Simulation summary

Calculations on W2BSi (P-6m2) (on the lattice of W2CSi) with PBEsol yield an average nearest-neighbour interatomic distance of 2.295 Å and a mean bond length between the B site and its 6 nearest neighbours of 2.222 Å. With PET-OMat-S+D3(BJ) (machine-learned potential), we obtain for GeSSe (P3m1, #156) an elastic tensor component C44 of 7.19 GPa and a Poisson's ratio (Voigt–Reuss–Hill average) of 0.297. With PBEsol, we obtain for Ag2CuRu (P3m1) a ΘD (elastic) of 309.6 K. With PBE, we obtain for Pt2GeSi (P4/mmm, #123) an average DOS within approximately ±0.2 eV of the Fermi level of 0.493 states/eV per atom and a mean magnitude of the group velocity on the Fermi surface of 6.638 10⁵ m/s. Calculations on rock-salt potassium chloride (Fm-3m, #225) (pressurized to 2 GPa) with LDA yield an average volume per atom of 26 Å³/atom. Experiment gives KCl (Fm-3m) at ambient pressure a volume of 30.94 Å³/atom (diffraction). Calculations on PtAg (R-3m, #166) (lattice fixed to that of PtCu) with revPBE yield an average DOS within approximately ±0.2 eV of the Fermi level of 0.368 states/eV per atom and a mean magnitude of the group velocity on the Fermi surface of 8.573 10⁵ m/s. Calculations on Li2AuSn (F-43m, #216) with PET-OMAD-S (machine-learned potential) yield a Hill shear modulus of 24.15 GPa, an E_VRH of 64.25 GPa, an elastic tensor component C11 of 73.25 GPa, an elastic tensor component C12 of 58.02 GPa, an elastic tensor component C44 of 49.63 GPa and a Poisson's ratio (Voigt–Reuss–Hill average) of 0.330. With r2SCAN, we obtain for beta-lithium aluminide (uniaxial strain ε = +3% along [111]) a total energy per atom referenced to zero strain of 5.165 meV/atom and a uniaxial stress (+ tensile, − compressive) of 3.430 GPa. With PBEsol, we obtain for half-Heusler LiMgP a mass density of 1.944 g/cm³, an average nearest-neighbour interatomic distance of 2.584 Å, an a of 5.968 Å and a mean bond length between the P site and its 8 nearest neighbours of 2.584 Å. Measurements on LiMgP (F-43m) find a = 6.02 Å (antifluorite type). Calculations on AlBNAs (R3m, #160) (-3% equibiaxial strain in (0001), other strain components zero) with PBEsol yield an average nearest-neighbour interatomic distance of 1.762 Å, a shortest N–neighbor distance in the first coordination shell of 1.567 Å and a maximum distance from N to its first-shell neighbors of 1.567 Å. Calculations on WMoN2 (P3m1, #156) with r2SCAN yield an average DOS within approximately ±0.2 eV of the Fermi level of 0.627 states/eV per atom, a mean magnitude of the group velocity on the Fermi surface of 3.781 10⁵ m/s, an orientationally averaged unscreened plasma frequency of 5.202 eV, an in-plane Drude plasma frequency of 4.569 eV, a free-carrier plasma energy in the c direction of 6.279 eV and an orientationally averaged ρλ figure of merit of 9.074 10⁻¹⁶ Ω m². Calculations on Zr2RuB (P6_3/mmc, #194) with PBEsol yield a calculated energy band gap of 0.0 eV.